Formula; Symmetry; System; Method; Remark; Result; measured
Fe3Ge; Fm-3m; no spin; DFT-LDA; -; calculated bandgap 0.00 eV; -
SiO₂; P2₁/c; -1.5% (100) biaxial strain; DFT (r2SCAN); -; mean atomic volume 15.4 Å³ per atom; unstrained SiO2 (P3121): volume = 12.56 Å³/atom (diffraction)
USbAs; P4/nmm; -; DFT (PBEsol); without LO-TO splitting; ω_max(Γ) 181 cm^-1; -
GaIn₆As₇; R3; -; hybrid DFT (HSE06); -; enthalpy of formation -0.38 eV/atom; -
Sc5RhAu4; P4/mmm; -; DFT (PBEsol); -; mean atomic volume 18.4 Å³ per atom; -
AlCo₄Ti₅; P4/mmm; -; DFT-LDA; "doubtful: it relaxed to a cell whose proportions differ from the given one's by over 8%; without LO-TO splitting"; ω_max(Γ) 312 cm^-1; -
C15 Co₂Sc; -; using the UCo₂ cell parameters; hybrid DFT (HSE06); -; calculated bandgap 0.00 eV; unstrained Co2Sc (MgCu2 type, Fd-3m): band gap = 0 eV (a metal, no gap)
LaZn2GaAl; Imm2; -; DFT (r2SCAN); -; maximum first-shell bond length around gallium 2.609 Å; -
ZnBa₃Se₄; R3̄c; +1.6% axial strain in the [0001] direction; MS-B86bl; -; median optical transition energy 5.794 eV; -
Co₅Y₂Sb₂; P4/mmm; -; DFT-LDA; -; "orbital magnetic moment of the most magnetic element 0.059 Bohr magnetons; Poisson's ratio νH in the Hill approximation 0.406; vL (polycrystal) 4.484 km s⁻¹; transverse sound velocity vt of the polycrystalline aggregate 1.782 km s⁻¹; Debye characteristic temperature from elastic data 238.2 K"; -
MgAu2Ga; Fm-3m; -; DFT (PBEsol); without LO-TO splitting; ω_max(Γ) 237 cm^-1; -
Fe5PtCoNi3; P4mm; -1.6% biaxial strain in the (001) plane; MGGAC; -; total magnetic moment per atom 1.84 μB/atom; -
C₁₁H₁₃ClN₂O; P1̄; uniaxial ε_[100] = +1.5%, ε⊥ = 0; HSE06+D3; doubtful; average electron effective mass 4.62 mₑ; -
SnPtS3Se; Pm; -; r²SCAN+rVV10; -; calculated direct band gap 1.456 eV; -
NbLu₂LaO₇; Cmcm; -; DFT (PBEsol); -; direction-averaged hole mass mh (harmonic mean) 1.780 mₑ; -
CaCuAs; P-62m; -; DFT (r2SCAN); -; enthalpy of formation -0.84 eV/atom; -